Calculated properties

Formula  Space group  System  measured  Method  Remark  Volume [Å3/atom]
indium nitride (InN)  -  +1.5% [1-100] uniaxial strain  unstrained InN (P63mc): volume 15.39 Å³/atom (diffraction)  LDA  -  15.4
NaAuTe  P4/nmm  -  NaAuTe (P63/mmc): volume 25.54 Å³/atom (diffraction)  PBE+SOC  -  25.8
trigonal selenium  -  +2% [11-20] uniaxial strain  unstrained Se (P3121): volume 26.10 Å³/atom (diffraction)  PBE+D3(BJ)  doubtful: it relaxed to a cell whose proportions differ from the given one's by over 8%  24.7
spinel cadmium indium sulfide  -  -  volume 22.48 Å³/atom (diffraction)  PBEsol  -  22.9
ordered SnS0.2Se0.2Te0.6  I4mm, #107  under biaxial strain of +2% in the (110) plane  -  CHGNet 0.3.0 (machine-learned potential)  -  31.5
GeSiO4  C2  -  -  vdW-DF  -  15.4
Cu$_3$S$_4$  Fd-3m, #227  -  -  LDA  -  15.8
ordered W$_{0.25}$Mo$_{0.75}$Te$_2$  Imm2, #44  -2.25% [100] uniaxial strain  -  rev-vdW-DF2  -  25.0
hexagonal lutetium disilicide  -  (0001) in-plane biaxial strain of +0.5%  unstrained LuSi2 (P6/mmm): volume 16.31 Å³/atom (diffraction)  r2SCAN  -  18.1
2H-SnS2  P-3m1  -1.2% biaxial strain in the (0001) plane  -  PBE+D3(BJ)  -  22.2
TiTaNb2Co4  Amm2  -  -  PET-OMat-S (machine-learned potential)  -  14.0
La3Si2  P4/mbm  -1.6% biaxial strain in the (001) plane  -  SevenNet-l3i5 (machine-learned potential)  -  27.6
2H-germanium  -  -  Ge (Fd-3m): volume 22.64 Å³/atom (298 K, diffraction)  Tersoff (force field)  -  22.6
W$_3$Mn$_3$Pt$_2$  P-6m2, #187  (11-20) in-plane biaxial strain of +3%  -  PBE  -  14.6
Cd$_4$Zn$_2$S$_5$Te  P3m1, #156  under 0.5 GPa  -  PET-OMAD-S (machine-learned potential)  -  24.1
2H-SiC  P63mc  started as wurtzite  volume 10.34 Å³/atom (diffraction)  LDA  -  10.1
LaIn3  Pm-3m  -  -  PBEsol  -  26.3
Cu$_3$Ni$_3$In$_2$Sb$_2$  Pmm2, #25  (001) in-plane biaxial strain of -1.2%  -  PET-MAD-S 1.6 (machine-learned potential)  -  16.0
double perovskite LiSr$_2$ReO$_6$  Fm-3m, #225  +1% [111] uniaxial strain  -  PET-MAD-S 1.6 (machine-learned potential)  -  12.1
silver niobate (AgNbO$_3$)  Fd-3m, #227  -  AgNbO3 (Pbcm): volume 12.15 Å³/atom (292 K, diffraction)  PBE  -  14.5
Ga$_5$AlN$_6$  Cm, #8  -  -  PET-OMAD-S (machine-learned potential)  -  11.2
Hg$_3$Sb  Pmmm, #47  under 8 GPa  -  SCAN  -  22.4
Zr$_3$Ag$_3$In$_2$  Pmm2, #25  -  -  PET-OMat-S (machine-learned potential)  doubtful: it relaxed to a cell whose proportions differ from the given one's by over 8%  21.1
AlB$_5$P$_6$  Amm2, #38  -  -  rev-vdW-DF2  -  17.0
Hf$_7$CN$_6$  R-3m, #166  (0001) in-plane biaxial strain of +2%  -  PBEsol  -  11.7
ScGaAl$_2$N$_4$  Pm, #6  -  -  PET-OMAD-S (machine-learned potential)  -  11.6
beta′-TiNi$_2$Al  -  -  -  EAM (force field)  -  13.9
ordered InAs$_{0.75}$Sb$_{0.25}$  Amm2, #38  -  -  PET-MAD-S 1.6+D3(BJ) (machine-learned potential)  -  29.5
ordered Ge$_{1.5}$Si$_{1.5}$N$_4$  P-6, #174  (0001) in-plane biaxial strain of -2%  -  PBEsol  -  11.0
Si$_3$CO$_8$  C2/m, #12  -  -  MACE-MPA-0+D3(BJ) (machine-learned potential)  -  7.9
MgCdZrGeO$_6$  R3, #146  -  -  SevenNet-0 (machine-learned potential)  -  11.6
cubic lanthanum ferrite  -  under 2 GPa  LaFeO3 (Pnma) at ambient pressure: volume 12.14 Å³/atom (275 K, diffraction)  LAK  doubtful  12.2